DFT results

compound  symmetry  system  functional  bulk modulus K [GPa]  observed
Zn3HgS2Se2  Pmm2  -  PET-OMat-S (machine-learned potential)  57  -
MnPtAs  F-43m, #216  -  DFT-PBE  121  -
Cu2In2S3Se  C2  -  DFT-PBEsol  72  -
W6C5  C2/m, #12  -  PET-OMat-S (machine-learned potential)  349  -
WTaFe2  Fm-3m, #225  -  SevenNet-l3i5 (machine-learned potential)  224  -
zincblende hafnium(IV) carbide  F-43m, #216  -  WC  169  HfC (Fm-3m): bulk modulus 242 GPa (room-temperature experiment of Brown et al. 1966)
LuScIn2N4  Cm  -  PET-OMAD-S (machine-learned potential)  187  -
In4PAs3  Pm, #6  -  DFT-PBEsol  58  -
defect chalcopyrite CdIn2Se4  I-4  -  DFT-PBEsol  29  -
CoNi7SiGe7  Cm, #8  -  PET-OMat-S (machine-learned potential)  140  -
Mg2PCl  R3m, #160  -  DFT-PBE  27  -
InScAl2Se6  Cm  -  MACE-MPA-0+D3(BJ) (machine-learned potential)  51  -
SiSn  P63mc  -  DFT-PBEsol  62  -
elemental selenium (Se)  Pm-3m, #221  -  r²SCAN+D3(BJ)  81  Se (phase not stated): bulk modulus 9.1 GPa (measurement temperature between 1 and 300 K)
GaNbC2  P63mc  -  DFT-PBE  152  -
CuSbPBr  P3m1, #156  -  MACE-MPA-0+D3(BJ) (machine-learned potential)  49  -
GeHf2N4  Pm  -  PET-OMat-S (machine-learned potential)  121  -
Ag3Au3Sn2  P-6m2, #187  -  MACE-MPA-0 (machine-learned potential)  75  -
Al2NP  R3m, #160  -  PET-MAD-S 1.6 (machine-learned potential)  121  -
CuCo3  P4/mmm, #123  -  DFT-PBEsol  217  -
Sc3PbC  Pm-3m, #221  -  DFT-PBE  97  -
Ga2NP  P3m1, #156  in the Al2NP lattice  DFT-PBEsol  132  -
Ag3Cu2In  P-6m2, #187  -  PET-OMat-S (machine-learned potential)  86  -
Ti4Mo2AlSn  R-3m, #166  -  SevenNet-l3i5 (machine-learned potential)  147  -
NaSbTe2  R-3m  -  DFT-PBEsol  31  -
In4Te2SeS  P3m1, #156  -  PBE+D3(BJ)  25  -
NaLiTa2O6  R3, #146  -  SevenNet-l3i5 (machine-learned potential)  81  -
SrHfSi3O9  P-6c2  -  MACE-MPA-0 (machine-learned potential)  103  -
CsLuC2O6  C2/c, #15  -  SevenNet-0 (machine-learned potential)  38  -
Sc3Tl  Pm-3m  -  LDA+U  73  -
Al5P3As2  R3m, #160  -  PET-OMat-S (machine-learned potential)  75  -
Pt2CoCu9  P4/mmm, #123  -  EAM (force field)  152  -